Crystal & Symmetry & Case & experimental value & Method & Remark & Result \\
\hline
Cs4NiO4 & C2/m & - & - & r²SCAN & - & mean distance between the Cs site and its first-shell neighbors 3.020 Å \\
B2 CoFe & Pm-3m & - & - & EAM (force field) & without LO-TO splitting & highest phonon wavenumber at q = 0 (without LO–TO splitting) 289 cm⁻¹ \\
Au-In-Pd-Sn compound Au$_{2}$InPd$_{7}$Sn$_{2}$ & Cm & - & - & r²SCAN & - & density 12.32 g/cm3; average nearest-neighbor distance 2.758 Å; unit cell dimension a 6.018 Å; lattice constant b 9.142 Å; unit-cell edge length c 7.457 Å; lattice angle β of the conventional cell 101.6 deg \\
Pb$_{5}$CdSe$_{3}$S$_{3}$ & P4/mmm & - & - & r²SCAN & - & θ$_{D}$^el 208.2 K \\
Ru3Ni2 & R-3m & - & - & r²SCAN & - & density 11.10 g/cm3; average nearest-neighbor distance 2.550 Å; unit cell dimension a 2.633 Å; unit-cell edge length c 31.43 Å; avg. NN distance at the Ru site (12 neighbors) 2.631 Å \\
ZrSPo & Pnma & uniaxial strain ε = +1% along [100] & - & r²SCAN+D3(BJ) & - & unit cell dimension a 6.693 Å; lattice constant b 3.852 Å; unit-cell edge length c 13.28 Å; density 6.445 g/cm3; average nearest-neighbor distance 2.698 Å; shortest Zr–neighbor distance in the first coordination shell 2.539 Å \\
Fe-Pd-Cu compound FePd$_{8}$Cu$_{2}$ & C2/m & (001) biaxial strain, ε = +1% & - & GGA-PBEsol & - & unit cell dimension a 13.76 Å; lattice constant b 3.885 Å; unit-cell edge length c 5.987 Å; density 11.17 g/cm3; average nearest-neighbor distance 2.642 Å; shortest Fe–neighbor distance in the first coordination shell 2.656 Å \\
PdS$_{2}$O$_{5}$ & C2/c & (010) in-plane biaxial strain of +2.4%, no out-of-plane cell relaxation & - & r²SCANh & - & computed minimum direct energy gap 2.058 eV \\
Al$_{2}$TeO$_{6}$ & P$\bar{3}$1m & (11$\bar{2}$0) biaxial strain, ε = -3% & - & PET-OMAD-S (machine-learned potential) & - & E$_{strained}$ − E$_{unstrained}$ 25.38 meV per atom; mean in-plane stress (negative in compression) -14.77 GPa \\
Au4Ag4Cd & I4/mmm & - & - & r²SCAN & - & mean atomic volume 17.6 Å³ per atom \\
NiAs-type scandium monotelluride & - & uniaxial strain ε = -0.8% along [11$\bar{2}$0] & - & GGA-PBEsol & - & near-Fermi-level density of states (DOS, window half-width ≈ 0.2 eV) 0.803 states/eV per atom; E$_{strained}$ − E$_{unstrained}$ 0.424 meV per atom; axial stress under uniaxial loading (tensile positive) -0.567 GPa \\
Ti3Co3Cu4 & P3m1 & - & - & PET-OMat-S (machine-learned potential) & - & formation energy 0.12 eV per atom \\
CdSnP2 & P-4m2 & - & - & HSE & doubtful: it includes the strain energy of another functional's geometry & relative energy E$_{rel}$ (reference: I$\bar{4}$2d ordering) 25.32 meV per atom \\
Pt-Rh-Co compound Pt$_{3}$RhCo$_{6}$ & P3m1 & - & - & MACE-MPA-0 (machine-learned potential) & - & frequency of the lowest Γ-point optical mode (negative values denote imaginary frequencies) 32.69 cm⁻¹ \\
VS$_{2}$H & R3m & uniaxial strain ε = +1% along [1$\bar{1}$00] & - & HSE06+D3 & doubtful & average electron effective mass 0.88 mₑ \\
yttrium niobium selenide (YNbSe$_{4}$) & C2/c & - & - & HSE & - & computed minimum direct energy gap 0.706 eV \\
MnN2S2 & P-3m1 & - & - & rev-vdW-DF2 & - & mean atomic volume 18.4 Å³ per atom \\
Ru3Si2B2 & Cmmm & - & - & TM & - & mean atomic volume 10.8 Å³ per atom \\
Co-Ag-Cu-Al compound CoAg$_{2}$Cu$_{2}$Al$_{5}$ & Cm & - & - & r²SCAN+rVV10 & - & near-Fermi-level density of states (DOS, window half-width ≈ 0.2 eV) 0.279 states/eV per atom \\
TaCu2 & Fd-3m & +0.8% biaxial strain in the (110) plane & - & r²SCAN & - & near-Fermi-level density of states (DOS, window half-width ≈ 0.2 eV) 1.769 states/eV per atom; E$_{strained}$ − E$_{unstrained}$ 1.196 meV per atom; mean in-plane stress (negative in compression) 1.874 GPa \\
HgGeTeO$_{6}$ & P312 & - & - & SevenNet-l3i5 (machine-learned potential) & - & formation energy -1.05 eV per atom \\
calcium fluoride & Fm$\bar{3}$m & (110) biaxial strain, ε = -1.5% & - & HSE03 & - & average electron effective mass 0.55 mₑ \\
magnesium aluminum tin oxide (MgAl$_{2}$SnO$_{6}$) & P$\bar{3}$m1 & at 6 GPa & - & r²SCAN+D3(BJ) & - & computed energy gap 0.59 eV \\
zinc metavanadate & C2 & - & optical gap = 2.09 eV (from a Tauc plot for an indirect gap, at an unstated temperature, by diffuse reflectance, on a powder) & DD-r²SCANH & doubtful: the cell's symmetry or starting geometry may have kept it from a lower structure & computed energy gap 4.76 eV \\
C$_{3}$H$_{6}$CrN$_{2}$O$_{6}$ & P2$_{1}$/m & (001) in-plane biaxial strain of -2.25%, no out-of-plane cell relaxation & - & HSE & - & computed minimum direct energy gap 2.845 eV \\
WSSe & P3m1 & P3m1 order with 20% unlike pairs & WSSe (R3m): optical gap = 1.77 eV (film, 1 layer, 295 K, micro-photoluminescence peak) & HSE06+D3 & - & computed energy gap 1.35 eV \\
tin indium telluride (SnIn$_{6}$Te$_{10}$) & R$\bar{3}$m & - & - & r²SCAN+D3(BJ)-ATM & - & computed energy gap 0.00 eV \\
CsBe4As3 & P4/mmm & -1.5% uniaxial strain along [001] & - & GLLB-SC & - & directional harmonic mean hole mass ⟨1/m$_{h}$*⟩⁻¹ 0.307 mₑ \\
GeSi$_{8}$C & R3m & uniaxial strain ε = -3% along [11$\bar{2}$0] & - & GFN1-xTB (tight binding) & doubtful: this method may have relaxed the cell to another structure than the given one & mean atomic volume 20.3 Å³ per atom \\
scandium iridium iron boride (ScIrFeB$_{2}$) & I$\bar{4}$m2 & - & - & HSE & - & near-Fermi-level density of states (DOS, window half-width ≈ 0.2 eV) 0.264 states/eV per atom; spin polarisation of the electronic states near the Fermi level 16.57 %; G$_{Hill}$ 133.3 GPa; Young's modulus E in the Hill approximation 333.4 GPa; c$_{11}$ 365.3 GPa; c$_{12}$ 200.5 GPa \\
Mn-Cr-Co compound MnCr$_{2}$Co$_{3}$ & C2/m & - & - & HSE & - & computed energy gap 0.00 eV \\
Ti2NiZn5 & I4/mmm & +1% biaxial strain in the (110) plane & - & r²SCAN+rVV10 & - & mean atomic volume 13.8 Å³ per atom \\